zinc-blende ZnSe [F-43m], +1.5% uniaxial strain along [001] by GW (G₀W₀@HSE06) -> calculated band-gap energy 2.87 eV; vs observed: unstrained ZnSe (F-43m): band gap = 2.58 eV (298 K)
Ir-Pt-Sn compound IrPtSn₄ [P4/mmm, no. 123] by HSEsol+SOC -> calculated band-gap energy 0.00 eV
BrIK [C2/m, no. 12] by B1WC -> calculated band-gap energy 3.22 eV
KSbTe₂ [P4mm, no. 99] by B3LYP -> calculated band-gap energy 1.00 eV
tetragonal perovskite O₃SnTi by HSE06 -> calculated band-gap energy 2.07 eV; vs observed: O3SnTi (R-3): band gap = 1.82 eV (powder, diffuse reflectance)
MoO₈SiY₂ [I4̄, no. 82], (001)-plane biaxial strain: +2.4% by LDA -> calculated band-gap energy 2.32 eV
SnSi3 [Imm2] by mBEEF -> calculated band-gap energy 0.59 eV
yttrium nickel zinc silicide (Y₂NiZnSi₂) [Pmm2, no. 25], under 5 GPa pressure by HSE06 -> calculated band-gap energy 0.00 eV
CSiSn [P3̄m1, no. 164], uniaxial [11̄00] strain of +3% by LDA -> calculated band-gap energy 0.00 eV
Ta-Au-Co compound TaAuCo [P6₃/mmc, no. 194] by WC -> calculated band-gap energy 0.00 eV
silver phosphide (Ag₃P₁₁) [Cm, no. 8] by PBEsol -> calculated band-gap energy 0.65 eV
nickel indium silicide (Ni₃InSi₂) [P6/mmm, no. 191] by HSE06 -> calculated band-gap energy 0.00 eV
Br₃Cl₃Hg₄I₂ [Fmm2, no. 42] by HSE06+D3(BJ) -> calculated band-gap energy 2.02 eV
TaTiGe [Fmmm] by r2SCAN -> calculated band-gap energy 0.00 eV
AsMo₂P [Pmn2₁, no. 31] by PBEsol -> calculated band-gap energy 0.00 eV
Cd₃Se₂Te [Pmm2, no. 25] by GW (G₀W₀@PBEsol) -> calculated band-gap energy 0.98 eV
AgLaPbSeTe₂ [Cmcm, no. 63] by vdW-DF-cx -> calculated band-gap energy 0.97 eV
ruthenium phosphide (RuP) [Cmcm, no. 63] by PBEsol -> calculated band-gap energy 0.00 eV
magnesium tantalum nitride (Mg₃TaN₃) [Cmcm, no. 63], (100)-plane biaxial strain: +2% by r²SCAN+SOC -> calculated band-gap energy 0.16 eV
magnesium cadmium zinc telluride (Mg₂CdZnTe₄) [R3m, no. 160] by HSE06 -> calculated band-gap energy 2.06 eV
GaAl2Sb3 [P3m1], at 4 GPa by PBEsol -> calculated band-gap energy 0.75 eV
Pd2B [C2/m], on the lattice of Ni2B by HSE06 -> calculated band-gap energy 0.00 eV
Hf₂SSe₅Zr [P3m1, no. 156], -1.5% axial strain along [112̄0] at fixed cross-section by HSE06 -> calculated band-gap energy 0.87 eV
rubidium lithium sulfide (RbLiS) [P6̄m2, no. 187] by revPBE0 -> calculated band-gap energy 4.34 eV
lanthanum gallium selenide (LaGaSe₂) [Pm, no. 6] by HISS -> calculated band-gap energy 0.97 eV
zirconium gold germanide (ZrAuGe) [P6̄m2, no. 187] by PBEsol -> calculated band-gap energy 0.00 eV
D019 AlLa₃ by LDA -> calculated band-gap energy 0.00 eV; vs observed: band gap = 0 eV (a metal, no gap)
K2PtS2 [Cmc21], at 3 GPa by evGW0@r²SCAN -> calculated band-gap energy 3.01 eV
Nb-Pd-Al compound NbPd₂Al [P4/mmm, no. 123] by PBEsol -> calculated band-gap energy 0.00 eV
nickel aluminum germanide (NiAlGe) [F4̄3m, no. 216], under 4 GPa pressure by r²SCAN+SOC -> calculated band-gap energy 0.00 eV
SSe₂Sr₃ [P3̄m1, no. 164], uniaxial [11̄00] strain of +0.5% by HSE06 -> calculated band-gap energy 3.14 eV
BiKSTe [R3m, no. 160] by LMBJ -> calculated band-gap energy 1.98 eV